Calculated properties

InAl2As2Sb (space group Imm2), uniaxial strain ∥ [001]: -3%, transverse dimensions constant by r²SCAN -> CBM effective mass 0.12 m_e
HfZr3Se8 (space group P-4m2) by vdW-DF-cx (remark: doubtful: it includes the strain energy of another functional's geometry) -> formation energy -1.13 eV atom⁻¹
ThCr2Si2-type LaCo2P2 (space group I4/mmm), under biaxial strain of +1% in the (110) plane by SevenNet-l3i5 (machine-learned potential) -> volume per atom 16.2 A^3/atom
dihafnium sulfide (space group P63/mmc), external pressure of 12 GPa by PET-MAD-S 1.6 (machine-learned potential) (remark: without LO-TO splitting) -> ω_max(Γ) 362 cm-1
W2SSe3, sheet, +1% uniaxial strain in its plane, at right angles to a shortest lattice vector by HSE06@PBE (remark: doubtful) -> valence band maximum below the vacuum level 5.28 eV
2H-carborundum (space group P63mc), under biaxial strain of +2% in the (11-20) plane by GGA-PBEsol -> lowest zone-center optical phonon frequency (negative if imaginary) 251.5 cm-1
CuHgI4 (space group P-4m2) by LDA (remark: doubtful: it includes the strain energy of another functional's geometry) -> formation energy -0.48 eV atom⁻¹
anatase hafnium dioxide, under biaxial strain of +0.5% in the (001) plane by vdW-DF (remark: without LO-TO splitting) -> ω_max(Γ) 621 cm-1; vs lab value: unstrained HfO2 (P21/c): highest zone-centre phonon 773 cm⁻¹ (Raman scattering)
zircon-type ScPO4 (space group I41/amd) by PET-OMAD-S (machine-learned potential) (remark: without LO-TO splitting) -> ω_max(Γ) 1053 cm-1
HfTiO4 (space group C2/m), +3% biaxial strain in the (001) plane by GGA-PBEsol -> volume per atom 13.7 A^3/atom
Ga3P2As (space group I-4m2) by PET-OMAD-S (machine-learned potential) -> formation energy -0.37 eV atom⁻¹
Pd6GeSi2 (space group P-62m) by LAK -> density of states within about 0.2 eV of the Fermi energy 0.187 states/eV per atom
HfZrO4 (space group I-4m2) by PET-OMat-S (machine-learned potential) -> lowest zone-center optical phonon frequency (negative if imaginary) 128.5 cm-1
rock-salt aluminium nitride, under biaxial strain of -4.5% in the (110) plane by LAK (remark: without LO-TO splitting) -> ω_max(Γ) 673 cm-1; vs lab value: AlN (F-43m): highest zone-centre phonon 646 cm⁻¹ (film, infrared spectroscopic ellipsometry)
layered perovskite Sr2VO4, under biaxial strain of +1.5% in the (110) plane by vdW-DF-cx -> density of states within about 0.2 eV of the Fermi energy 0.315 states/eV per atom, spin polarization ratio near the Fermi energy 83.39 %, highest spin magnetic moment among all atomic sites 0.762 μ_B
NbWMo3 (space group Fmm2), +2% biaxial strain in the (001) plane, other dimensions held by MACE-MPA-0 (machine-learned potential) -> E(ε) − E(0) 24.92 meV per atom, mean in-plane stress σ∥ (positive = tensile) 11.54 GPa
platinic oxide, freestanding sheet, in-plane εxx = εyy = -0.8% by HSE06@PBE -> valence band maximum below the vacuum level 8.08 eV
rock-salt baria by PBE+SOC -> compression modulus 71 GPa; vs lab value: bulk modulus 72 GPa (adiabatic)
bct elemental tin (space group I4/mmm) by GGA-PBEsol -> volume per atom 26.2 A^3/atom; vs lab value: volume 29.51 Å³/atom (diffraction)
CoCu (space group P-6m2), under biaxial strain of -0.8% in the (11-20) plane by WC -> magnetic moment per atom 0.83 μ_B/atom
SnSiGe2 (space group R3m), under biaxial strain of +3% in the (0001) plane by LAK -> density of states within about 0.2 eV of the Fermi energy 0.033 states/eV per atom
WGe2SiO8 (space group Immm) by LDA -> density of states within about 0.4 eV of the Fermi energy 0.237 states/eV per atom
Ti4ZnSnN2 (space group P-6m2), +0.5% biaxial strain in the (0001) plane by optB86b-vdW -> density of states within about 0.2 eV of the Fermi energy 0.599 states/eV per atom, E(ε) − E(0) 0.453 meV per atom, mean in-plane stress σ∥ (positive = tensile) 1.299 GPa
Ga2InN3 (space group R3) by r²SCAN -> volume per atom 12.8 A^3/atom
CuAl (space group Pm-3m) by MACE-MPA-0 (machine-learned potential) -> volume per atom 13.2 A^3/atom; vs lab value: CuAl (C2/m): volume 14.03 Å³/atom (diffraction)
WMo2VTe8 (space group Pm) by LDA (VWN) -> density of states within about 0.4 eV of the Fermi energy 0.367 states/eV per atom
Ge2BiGaTe5 (space group P3m1) by PET-OMat-S (machine-learned potential) (remark: doubtful: it includes the strain energy of another functional's geometry) -> formation energy -0.14 eV atom⁻¹
Ba2NbSnO6 (space group I4/m) by MACE-MPA-0 (machine-learned potential) -> lowest zone-center optical phonon frequency (negative if imaginary) 48.48 cm-1
MnFePd6 (space group Fm-3m), fixed MnFeNi6 cell by GGA-PBEsol -> density of states within about 0.2 eV of the Fermi energy 0.857 states/eV per atom, highest spin magnetic moment among all atomic sites 3.205 μ_B
TiSnS3Se (space group P3m1), fixed HfSnS3Se cell by PBE+D3(BJ) -> nearest-neighbor distance averaged over all atoms 2.546 angstrom, mean Ti-site bond distance (CN = 6) 2.535 angstrom
rutile vanadium(IV) oxide (space group P42/mnm), under biaxial strain of +2.4% in the (001) plane by rev-vdW-DF2 -> magnetic moment per atom 0.33 μ_B/atom
Ga4As3Sb (space group Cm), under biaxial strain of +1.5% in the (001) plane by PET-OMat-S (machine-learned potential) -> volume per atom 25.8 A^3/atom